Crystal & Space group & Theory & Volume [Å³ per atom] & lab value \\
\hline
orthorhombic CrNa$_{2}$As & Cmcm & r²SCAN+rVV10 & 22.4 & - \\
tetragonal SnGa$_{2}$Os & P4$_{2}$/mnm & PBEsol & 18.8 & - \\
Sn2TeSe & R3m & r²SCAN+rVV10 & 29.5 & - \\
ZnAs2 & Pna21 & r2SCAN & 23.3 & ZnAs2 (P21/c): volume = 23.29 Å³/atom (diffraction) \\
orthorhombic Cu$_{3}$BaTeS$_{2}$ & Ama2 & r2SCAN & 21.9 & - \\
triclinic Ru$_{4}$Co$_{2}$Ta$_{3}$B$_{6}$ & P1 & r2SCAN & 10.6 & - \\
rhombohedral ZnBa$_{2}$TeO$_{6}$ & R$\bar{3}$m & HSE06 & 14.1 & - \\
tetragonal CuTlTe$_{2}$ & P4/nmm & r²SCAN+rVV10 & 28.0 & - \\
rock-salt KBr & Fm-3m & HSE06 & 37.0 & volume = 35.94 Å³/atom (diffraction) \\
orthorhombic In$_{3}$TlI$_{4}$ & Pmm2 & r²SCAN+rVV10 & 36.7 & - \\
orthorhombic PtNi$_{2}$Zr & Cmcm & r2SCAN & 14.1 & - \\
LiPd2Pb & Fm-3m & r2SCAN & 16.6 & volume = 16.26 Å³/atom (diffraction) \\
tetragonal strontium nitride fluoride & I4$_{1}$/amd & r2SCAN & 18.9 & - \\
cubic SnTi$_{3}$C & Pm$\bar{3}$m & r²SCAN+rVV10 & 15.0 & - \\
rhombohedral Sc$_{2}$H$_{3}$Cl$_{2}$ & R$\bar{3}$m & r²SCAN+rVV10 & 13.1 & - \\
δ-aluminum oxyhydroxide & Pmn2$_{1}$ & HSE06 & 7.0 & volume = 7.05 Å³/atom (diffraction) \\